formula	symmetry	case	method	remark	result	measured
orthorhombic Y3NbO7	Cmcm, #63	+2.4% (001) biaxial strain, out-of-plane dimension fixed	r2SCAN	doubtful	electron band mass 1.39 m₀	-
rhombohedral PtCo3Ga4	R3, #146	spin-unpolarized	SOGGA	doubtful: it includes the strain energy of another functional's geometry	ΔE vs. the FM-initialized calculation -11.80 meV per Co atom	-
rhombohedral Zr2RuCo	R-3m, #166	-	PET-OMat-S (machine-learned potential)	not the ground state	θD from elastic constants 339.2 K	-
cubic Li3Zn	Fm-3m, #225	-	r2SCAN	-	electronic density of states near the Fermi level (within about 0.2 eV) 0.417 states/eV per atom; average Fermi velocity 8.111 10⁵ m/s; modulus of rigidity (Hill average) 8.46 GPa; Young's modulus E in the Hill approximation 22.71 GPa; elastic stiffness constant C11 26.49 GPa; elastic stiffness constant C12 22.89 GPa	-
elpasolite Cs2NaYBr6	-	+1.6% (001) biaxial strain, out-of-plane dimension fixed	PET-OMat-S (machine-learned potential)	-	energy relative to the unstrained structure 2.031 meV/atom; mean in-plane normal stress in the tension-positive convention 0.501 GPa	-
C14H12N2O4	P-1	-	r²SCAN+D3(BJ)	doubtful: two programs disagree under rVV10	unit cell dimension a 3.762 Å	a = 3.804, b = 8.874, c = 9.876 Å (single crystal, 150 K, single-crystal diffraction, on the paper's own axes)
double perovskite Sr2CoNbO6	Fm-3m, #225	-	WC	doubtful	hole eff. mass (directional harmonic avg.) 2.960 m₀	-
tetragonal LaSi2	I41/amd, #141	in the YSi2 lattice	r²SCAN-L	-	electronic density of states near the Fermi level (within about 0.2 eV) 0.457 states/eV per atom	-